First-principles data

hexagonal barium chloride | PBE+D3(BJ) | cell volume per atom: 29.0 Å3/atom [measured: BaCl2 (Fm-3m): volume 32.95 Å³/atom (diffraction)]
body-centered cubic elemental silver | DFT (PBE) | cell volume per atom: 18.0 Å3/atom [measured: Ag (Fm-3m): volume 16.87 Å³/atom (diffraction)]
tetragonal strontium dicarbide | rSCAN | cell volume per atom: 19.0 Å3/atom [measured: volume 19.09 Å³/atom (diffraction)]
Sb2GaAs3 (I-4m2) | MACE-MPA-0 (machine-learned potential) | cell volume per atom: 30.4 Å3/atom
InSbTe3 (Cc) | DFT (PBE) | cell volume per atom: 38.5 Å3/atom
ZrCe2O6 (P-3m1), biaxial ε∥ = -0.8%, (0001) plane | CHGNet 0.3.0+D3(BJ) (machine-learned potential) | cell volume per atom: 12.6 Å3/atom
ordered In0.5Ga0.5P0.5Sb0.5 (Pmm2), biaxial ε∥ = +0.8%, (010) plane | PET-MAD-S 1.6 (machine-learned potential) | cell volume per atom: 27.4 Å3/atom
Mo3TiN4 (P-6m2) | MACE-MPA-0 (machine-learned potential) | cell volume per atom: 9.9 Å3/atom
AlGa3In2As6 (Cm), biaxial ε∥ = +1.5%, (001) plane | DFT (PBEsol) | cell volume per atom: 24.9 Å3/atom
ordered PbZr0.5Ti0.5O3 (Pmm2), uniaxial strain ε = -1.5% along [010] | SevenNet-0 (machine-learned potential) | cell volume per atom: 14.5 Å3/atom
Li2BeSiO4 (C2221), -0.5% biaxial strain in the (001) plane | SevenNet-0 (machine-learned potential) | cell volume per atom: 9.3 Å3/atom [measured: unstrained Li2BeSiO4 (Pc): volume 8.88 Å³/atom (diffraction)]
Co3Ru3WTa (P4mm), biaxial ε∥ = +1.5%, (001) plane | DFT (PBEsol) | cell volume per atom: 13.0 Å3/atom
AlCuLa2 (P4/mmm), uniaxial strain ε = -1% along [001] | PET-OMAD-S (machine-learned potential) (remark: doubtful: it relaxed to a cell whose proportions differ from the given one's by over 8%) | cell volume per atom: 24.0 Å3/atom
YTaBr7Cl (P1) | PBE+D3(BJ) | cell volume per atom: 32.1 Å3/atom
Al3Ga2InN6 (Cm), biaxial ε∥ = -1.2%, (010) plane | DFT (PBE) | cell volume per atom: 11.6 Å3/atom
Ti3NbSi3Ge (Pm) | DFT (PBEsol) | cell volume per atom: 14.9 Å3/atom
Al3CuEr2 (R-3m) | SevenNet-0 (machine-learned potential) | cell volume per atom: 19.0 Å3/atom
TaSi2CGe2 (P3m1) | DFT (PBE) | cell volume per atom: 18.0 Å3/atom
NiPt2Fe (Cmmm) | EAM (force field) | cell volume per atom: 12.7 Å3/atom
NiPt2CoSi2 (R3m), under 5 GPa pressure | SevenNet-0 (machine-learned potential) (remark: doubtful: it relaxed to a cell whose proportions differ from the given one's by over 8%) | cell volume per atom: 13.5 Å3/atom
ordered W0.75Mo0.25 (P2/m) | revTPSS | cell volume per atom: 15.8 Å3/atom
ordered Mg0.875Zn0.125O (Cmmm), uniaxial strain ε = -2.25% along [100] | PET-OMAD-S+D3(BJ) (machine-learned potential) | cell volume per atom: 9.1 Å3/atom
ordered Si1.5Ge0.5C (Imm2), biaxial ε∥ = -2%, (001) plane | r2SCAN meta-GGA | cell volume per atom: 12.8 Å3/atom
In3GaSbBi3 (Pmm2), uniaxial strain ε = -0.5% along [100] | PET-OMat-S (machine-learned potential) | cell volume per atom: 29.8 Å3/atom